First-principles data

According to r2SCAN meta-GGA, Mg2Cd4S3Se3 in P3m1 (P = 3 GPa) has a mean atomic volume of 25 Å³ per atom.

Experimentally, ScPt (Pm-3m) has a volume of 17.48 Å³/atom (diffraction). At the DFT (PBEsol) level, B2 ScPt shows a mean atomic volume of 17 Å³ per atom.

According to MACE-MPA-0 (machine-learned potential), GeSn3 in Cmme has a mean atomic volume of 34 Å³ per atom.

According to r2SCAN meta-GGA, HfWTi2C4 in Pmmm has a mean atomic volume of 11 Å³ per atom.

According to r2SCAN meta-GGA, In4NSbAs2 in Pmm2 has a mean atomic volume of 26 Å³ per atom.

According to HSE06 hybrid DFT, SrMg2Sn2 in I4/mmm has a mean atomic volume of 28 Å³ per atom.

According to r2SCAN0+SOC, Zn4SSe2Te in I-42m has a mean atomic volume of 23 Å³ per atom.

At the AM05 level, Zr2Ti2GeSi in P4mm ((001) biaxial strain, ε = -1%) shows a mean atomic volume of 17 Å³ per atom.

According to DFT (PBEsol), Ta3Mn in Cmmm has a mean atomic volume of 16 Å³ per atom.

According to r2SCAN meta-GGA, In4BiSb3 in I4mm (P = 0.5 GPa) has a mean atomic volume of 30 Å³ per atom.

According to Hartree-Fock, Li3LuAs2 in C2/m has a mean atomic volume of 19 Å³ per atom.

According to DFT (PBEsol), Sr4AsBiO in I4mm has a mean atomic volume of 29 Å³ per atom.

In the lab, SF6 (C2/m) shows a volume of 12.64 Å³/atom (diffraction). According to HSE06+D3, bcc SF6 in Im-3m (remark: doubtful: two programs disagree under rVV10) has a mean atomic volume of 14 Å³ per atom.

According to PET-OMAD-S (machine-learned potential), LaScP in I4/mmm has a mean atomic volume of 23 Å³ per atom.

According to r2SCAN meta-GGA, Al3GaSnSb2Te in Cm has a mean atomic volume of 30 Å³ per atom.

At the DFT-LDA level, Ca2Mg3La in P4/mmm shows a mean atomic volume of 30 Å³ per atom.